compound; space group; functional; cell volume per atom [Å3/atom]; measured
KInBr3; R3, #146; r2SCAN; 36.6; -
LaPtGe3; P2/m; PET-MAD-S 1.6 (machine-learned potential); 21.1; -
Co5Rh2Ni; Cm, #8; r2SCAN; 11.7; -
Ta8Au; I4/mmm, #139; r2SCAN; 17.9; -
Cu3VSSe3; R3m; LDA; 19.8; -
Sc2InSe; R-3m, #166; r2SCAN; 22.4; -
EuIn2O4; C2/m, #12; PET-OMat-S (machine-learned potential); 16.0; -
ZrMo2Se4Te2; Cm, #8; r2SCAN+D3(BJ); 23.6; -
fergusonite LuNbO4; C2/c; HSE06; 11.9; -
Ir3Rh3Pt2Al8; Fmm2, #42; HSE06; 13.5; -
RhIn4; P4/mmm, #123; LDA; 23.2; -
In2Se5; I4/m, #87; PBEsol; 26.6; -
NbVCr4; F-43m; PET-OMat-S (machine-learned potential); 13.3; -
Ti2Pd2GaBi; I-42d, #122; PET-OMat-S (machine-learned potential); 19.6; -
Cr2As; P4/nmm, #129; PET-OMat-S (machine-learned potential); 13.3; volume 13.64 Å³/atom (diffraction)
Cd3ZnSTe3; Amm2, #38; PET-OMat-S+D3(BJ) (machine-learned potential); 30.5; -
Hg3SeTe2; Imm2, #44; r2SCAN; 33.4; -
Pd7SnGe2; I4/mmm, #139; PBEsol; 15.9; -
ZnGa2Po2Te2; C2, #5; r2SCAN; 32.0; -
Ca3Bi3As2PSe3; Cm, #8; r2SCAN; 26.8; -
Sc5SbP3Se; Cm, #8; r2SCAN; 20.5; -
Mg4S3Te; P-4m2, #115; PBEsol; 24.9; -
TmS; Fm-3m; SevenNet-l3i5 (machine-learned potential); 20.0; -
MgSn5; P-62m, #189; PBEsol; 25.3; -
Ba3PbO4; Amm2, #38; HSE06+D3; 20.2; -
Co4CuAgSn8; C2/m, #12; r2SCAN; 19.0; -
MoCrAs3P; Cm, #8; r2SCAN; 15.4; -
brookite (TiO2); -; PBEsol; 10.7; volume 10.72 Å³/atom (diffraction)
HfS2; Fd-3m, #227; r2SCAN+D3(BJ); 22.6; -
CsAsF4; C2, #5; WC; 20.7; CsAsF4 (P21): volume 21.10 Å³/atom (diffraction)
Y3BiO4Se2; Amm2; r2SCAN; 17.8; -
Ni7PtSi4; I-42m, #121; PET-OMat-S (machine-learned potential); 12.9; -